When orthorhombic K$_{2}$AgVS$_{4}$ [Fddd] (geometry from r2SCAN plus rVV10 nonlocal correlation) is calculated with an optimally tuned hybrid with spin-orbit coupling, the calculated bandgap energy is 2.85 eV.

When MgAl2O4 spinel [Fd-3m] is calculated with PBE0, the calculated bandgap energy is 7.94 eV.

When Na2Zn3(SeO3)4 [C2/c] (on the r2SCAN structure) is calculated with mTASK, the calculated bandgap energy is 5.03 eV.

When BaMn2Sb2 [I4/mmm] is calculated with LAK, the calculated bandgap energy is 0.62 eV. As measured, it has a band gap of 0.41 eV (tetragonal ThCr2Si2-type, four-probe electrical resistivity).

When orthorhombic neodymium sesquitelluride (Nd$_{2}$Te$_{3}$) [Pnma] is calculated with r²SCAN (remark: 4f levels left out), the calculated bandgap energy is 0.20 eV. In the lab, Nd2Te3 (phase not stated) shows a band gap of 0.8 eV.

We ran DD-RSH-CAM with spin-orbit coupling on orthorhombic BaAg$_{2}$SnS$_{4}$ [I222] (structure from r2SCAN relaxation) and found that its calculated bandgap energy is 1.93 eV. As measured, it has a band gap of 1.77 eV (orthorhombic, single crystal).

We ran QSGW with the vertex on triclinic Cs$_{2}$In$_{2}$(Te$_{4}$O$_{10}$)(TeO$_{3}$)$_{2}$ [P$\bar{1}$] (structure from r2SCAN relaxation) and found that its calculated bandgap energy is 5.85 eV.

When cubic Mn$_{3}$Al$_{2}$Si$_{3}$O$_{12}$ [Ia$\bar{3}$d] is calculated with BEEF-vdW, the calculated bandgap energy is 2.71 eV.